Simulation summary

At the LDA level, TiNb3P4 in Pmm2 (remark: doubtful: it includes the strain energy of another functional's geometry) shows a ΔEf of -0.91 eV/atom.
According to PBEsol, Cr2MoCo5 in Cmmm has a ΔEf of 0.05 eV/atom.
According to vdW-DF-cx, Ge3SiC6 in R3m (remark: doubtful: it includes the strain energy of another functional's geometry) has a ΔEf of 0.79 eV/atom.
According to PET-MAD-S 1.6+D3(BJ) (machine-learned potential), GaSeS in P-1 has a ΔEf of -0.60 eV/atom.
According to BEEF-vdW, Cs2AgAuCl5F in Fmm2 (remark: doubtful: it includes the strain energy of another functional's geometry) has a ΔEf of -1.34 eV/atom.
At the LDA level, Y2RuCo3 in R-3m (remark: doubtful) shows a ΔEf of -0.27 eV/atom.
According to PBEsol, Ge4SSeTe2 in R3m (R3m order with 30% unlike pairs) has a ΔEf of -0.16 eV/atom.
According to r2SCAN, HgTlAsSe in R3m has a ΔEf of -0.11 eV/atom.
At the HSE06 level, AgCu in P4/mmm (remark: doubtful: it includes the strain energy of another functional's geometry) shows a ΔEf of 0.10 eV/atom.
According to r2SCAN, SrTiAs2O8 in C2/c has a ΔEf of -2.30 eV/atom.
At the PET-OMat-S (machine-learned potential) level, Cs2LiVI6 in P-3m1 shows a ΔEf of -1.20 eV/atom.
According to r2SCAN+rVV10, Bi2In2Se3Te3 in R3m has a ΔEf of -0.41 eV/atom.
According to HSE06, A15 Nb3Al in Pm-3n has a ΔEf of -0.24 eV/atom. Experimentally, it has a formation enthalpy of -77 kJ/mol, or -0.2 eV/atom (powder, 298 K, Knudsen effusion vapour pressure).
At the PBEsol level, Lu4CO3 in Cmmm shows a ΔEf of -2.42 eV/atom.
According to PBEsol, Hf2Zr2CN3 in P3m1 has a ΔEf of -1.65 eV/atom.
According to r2SCAN, BaSr2SnO in P4/mmm has a ΔEf of -1.66 eV/atom.
At the LDA level, BaSrCaRuO6 in F-43m (remark: not the ground state; doubtful) shows a ΔEf of -2.54 eV/atom.
According to rSCAN, Fe4RhGa5 in P4/mmm (remark: doubtful: it includes the strain energy of another functional's geometry) has a ΔEf of -0.04 eV/atom.
At the PBEsol level, PbSnSeTe in P4mm shows a ΔEf of -0.39 eV/atom.
At the r2SCAN level, Mg2Au2Ga in Fdd2 shows a ΔEf of -0.42 eV/atom.
At the PBEsol level, Ag2CdSnS2Se2 in Ama2 shows a ΔEf of -0.23 eV/atom.
At the r2SCAN level, Rh2CoSb in I4/mmm shows a ΔEf of -0.25 eV/atom.
At the RPA@r2SCAN level, Rh2In2Sn in P-3m1 shows a ΔEf of -0.47 eV/atom.
According to PET-OMat-S (machine-learned potential), Cr3Rh4 in I4/mmm has a ΔEf of -0.04 eV/atom.
At the MACE-MPA-0 (machine-learned potential) level, Hf4Pt4BiSb3 in Fmm2 (remark: doubtful: it includes the strain energy of another functional's geometry) shows a ΔEf of -0.68 eV/atom.
According to PET-OMat-S (machine-learned potential), PtS in Fm-3m has a ΔEf of 0.06 eV/atom. In experiments on PtS (cooperite, P42/mmc), the formation enthalpy is -82.4 kJ/mol (298.15 K).
According to PBEsol, V4WC4N in R-3m has a ΔEf of -0.53 eV/atom.
According to LDA, PbSnZnSe3 in P3m1 (remark: doubtful: it includes the strain energy of another functional's geometry) has a ΔEf of -0.31 eV/atom.
According to WC, Cd6TiO8 in Fm-3m (remark: doubtful: it includes the strain energy of another functional's geometry) has a ΔEf of -1.54 eV/atom.
At the LDA level, CO2 in R-3c shows a ΔEf of -1.37 eV/atom.
According to PET-OMAD-S (machine-learned potential), MgTl2P2 in P63/mmc has a ΔEf of -0.04 eV/atom.
At the r2SCAN level, Ba3Nb2TiO9 in P-3m1 shows a ΔEf of -3.23 eV/atom.